First-principles data

* Ti$_{2}$HfSiO$_{8}$ (P2/m, #10): DFT-PBEsol CBM effective mass 1.06 m₀
* BiZrBaNaO$_{6}$ (F$\bar{4}$3m, #216): GLLB-SC (remark: doubtful) orientationally averaged effective hole mass (harmonic average) 2.374 m₀
* ordered PbZr$_{0.6}$Hf$_{0.4}$O$_{3}$ (R3m, #160): DFT-PBE crystal density 8.514 g/cm3, average nearest-neighbor distance 2.126 Å, lattice constant a 5.912 Å, unit-cell edge length c 36.86 Å, average Hf-site bond length (first coordination sphere) 2.081 Å
* Cu$_{4}$NiCo$_{3}$ (C2, #5): DFT-PBEsol shortest center-to-vertex distance in the Ni coordination polyhedron 2.438 Å, d$_{max}$ from Ni to its first coordination shell 2.504 Å
* Sn$_{3}$TiS$_{7}$Se (P3m1, #156): rev-vdW-DF2 formation energy per atom -0.69 eV/atom
* tiemannite (mercuric selenide), -1.2% biaxial strain in the (111) plane: DFT (LDA) elastic strain energy 2.229 meV/atom, mean in-plane stress σ$_{∥}$ (positive = tensile) -1.065 GPa
* ordered Hf$_{0.25}$Zr$_{0.25}$Ti$_{0.5}$Se$_{2}$ (Pmm2, #25), +2% biaxial strain in the (001) plane, other dimensions held: DFT-PBEsol (remark: doubtful: the average over energy may be far from the value at the Fermi level itself, and can even change the other way) mean density of states in a window of roughly ±0.4 eV centred on E$_{F}$ 0.328 states/eV per atom
* ordered Cd$_{0.5}$Zn$_{2.5}$P$_{2}$ (P$\bar{4}$2m, #111): DFT (LDA) (remark: doubtful) mean density of states in a window of roughly ±0.2 eV centred on E$_{F}$ 0.134 states/eV per atom
* SnPb$_{2}$SSe$_{2}$ (Immm, #71): PET-OMat-S (machine-learned potential) min. optical phonon freq. at Γ (imag. as negative) -99.47 cm⁻¹
* V6O7F5 (Amm2), Amm2 order with 62% unlike pairs: WC mean density of states in a window of roughly ±0.4 eV centred on E$_{F}$ 0.510 states/eV per atom, spin polarization P close to the Fermi level 95.52 %, maximum site-projected spin moment 1.548 μ_B
* ScNbO4 (P-4m2), on the lattice of YNbO4: TPSS computed energy gap 1.97 eV; vs experiment: ScNbO4 (P2/c): optical gap = 4.8 eV (from a fit with excitons, not a Tauc plot, at room temperature, by diffuse reflectance, on a powder)
* Sr$_{2}$BaGe$_{3}$O$_{9}$ (P4/mmm, #123), +4.5% biaxial strain in the (110) plane: DFT (r2SCAN) (110) out-of-plane strain -1.749 %
* Li$_{2}$ClF (P4/mmm, #123), +3% uniaxial strain along [100], other dimensions held: PET-OMAD-S (machine-learned potential) elastic strain energy 3.008 meV/atom, axial stress under uniaxial loading (tensile positive) 2.449 GPa
* cobalt monoarsenide (Pnma, #62), -3% biaxial strain in the (001) plane: DFT-PBE (remark: doubtful) elastic strain energy 21.93 meV/atom
* FeNi (Pm$\bar{3}$m, #221): EAM (force field) ΔE relative to R$\bar{3}$m -80.35 meV/atom
* In4Al2As5Sb (Cm): SCAN (remark: doubtful: it includes the strain energy of another functional's geometry) formation energy per atom -0.36 eV/atom
* zirconium nitride bromide (Pmmn, #59), +1.6% biaxial strain in the (001) plane, other dimensions held: PBE+D3(BJ) elastic strain energy 6.502 meV/atom, mean in-plane stress σ$_{∥}$ (positive = tensile) 3.075 GPa
* Al$_{16}$Co$_{9}$La$_{2}$ (Immm, #71): DFT-PBE mean atomic volume 14.9 Å³ per atom
* ScBa2TaO6 (Amm2), on the lattice of ScPb2TaO6: DFT (r2SCAN) (remark: doubtful) orientationally averaged effective hole mass (harmonic average) 1.707 m₀
* alpha-manganese sulphate: DFT (LDA) net spin moment 0.83 Bohr magnetons per atom
* Cu$_{2}$Pt (P$\bar{3}$m1, #164), on the lattice of PtNi2: DFT (r2SCAN) mean density of states in a window of roughly ±0.2 eV centred on E$_{F}$ 0.336 states/eV per atom, Fermi-surface average of v$_{F}$ 8.746 10⁵ m/s
* Sn$_{2}$BiKO$_{6}$ (Amm2, #38), +2% uniaxial strain along [010]: DFT-PBE mean atomic volume 14.4 Å³ per atom
* HfBaH$_{6}$ (R$\bar{3}$m, #166), at 6 GPa: DFT-PBE lattice constant a 3.513 Å, unit-cell edge length c 19.36 Å, crystal density 7.747 g/cm3, average nearest-neighbor distance 2.013 Å, shortest center-to-vertex distance in the Hf coordination polyhedron 1.937 Å, d$_{max}$ from Hf to its first coordination shell 2.134 Å
* Sn$_{2}$Al$_{2}$Pd (P$\bar{3}$m1, #164): PET-OMat-S (machine-learned potential) min. optical phonon freq. at Γ (imag. as negative) 46.86 cm⁻¹